[SCAN] wurtzite-derived Mg₂PN₃, -2.4% (100) biaxial strain: average electron effective mass = 0.42 m_0
[PET-OMat-S (machine-learned potential)] Nb₃Fe₈Zn in P3m1, #156 (remark: not the ground state): incompressibility = 140 GPa
[PBEsol] V₃Co₄Si in Pmmm, #47: volume per atom = 11 Å3/atom
[HSE06] geikielite (MgTiO3) in R-3, -4.5% uniaxial strain along [0001]: avg. transverse strain εT = 0.855 %
[RPA@r2SCAN] Pd2In3 in P-3m1: ΔEf = -0.5 eV atom⁻¹ [experiment: formation enthalpy = -276.2 kJ/mol (powder, 320 K, liquid-tin solution calorimetry)]
[vdW-DF-cx] Mg₂HgZnTe₄ in Cm, #8: theoretical minimum direct energy gap = 1.099 eV
[HSE06] Ba2Mn2O5 in P4/mmm (remark: not the ground state): average DOS within approximately ±0.2 eV of the Fermi level = 0.083 states/eV per atom, spin polarisation in the vicinity of the Fermi level = 100 %, largest atomic spin magnetic moment = 3.465 μ_B
[LDA] Mo3Se2Te4 in P3m1 (remark: doubtful: it includes the strain energy of another functional's geometry): ΔEf = -0.4 eV atom⁻¹